First-principles data

Q: What does r2SCAN give for Nb<sub>5</sub>NiSn<sub>3</sub> [P6<sub>3</sub>/mcm]?
A: The volume is 18.2 Å³ per atom.

Q: What does PBE give for LuSi [Cmcm]?
A: The volume is 20.0 Å³ per atom.

Task: estimate the r2SCAN result for Ca<sub>5</sub>ClSb<sub>3</sub> [P6<sub>3</sub>/mcm].
Answer: volume 28.1 Å³ per atom

Task: estimate the r2SCAN+rVV10 result for NbPbSe<sub>2</sub> [P-6m2].
Answer: volume 24.2 Å³ per atom

Task: estimate the r2SCAN+rVV10 result for TlI2 [P-3m1].
Answer: volume 38.6 Å³ per atom

Task: estimate the r2SCAN+rVV10 result for Cd<sub>2</sub>Cs<sub>2</sub>O<sub>3</sub> [P2<sub>1</sub>/m].
Answer: volume 21.5 Å³ per atom

Task: estimate the r2SCAN result for sinhalite (AlBMgO<sub>4</sub>).
Answer: volume 8.7 Å³ per atom
When it is measured, the volume is 8.66 Å³/atom (diffraction).

Task: estimate the r2SCAN+rVV10 result for Cl<sub>3</sub>O<sub>2</sub>Pb<sub>2</sub>Tl [C2/m].
Answer: volume 22.5 Å³ per atom

Task: estimate the r2SCAN result for lead molybdate (PbMoO<sub>4</sub>) [P2<sub>1</sub>3].
Answer: volume 16.6 Å³ per atom
In the lab, PbMoO4 (I41/a) shows a volume of 14.90 Å³/atom (diffraction).

Task: estimate the r2SCAN result for Cd<sub>5</sub>N<sub>3</sub>Ti<sub>4</sub> [R3m].
Answer: volume 14.7 Å³ per atom

Q: What does r2SCAN give for Ga<sub>2</sub>GeNp [P4/mmm]?
A: The volume is 19.4 Å³ per atom.

Task: estimate the r2SCAN result for epsilon-Ag<sub>3</sub>Sn [Pmmn].
Answer: volume 18.9 Å³ per atom
Experimentally, Ag3Sn (Pmmn) has a volume of 18.49 Å³/atom (diffraction).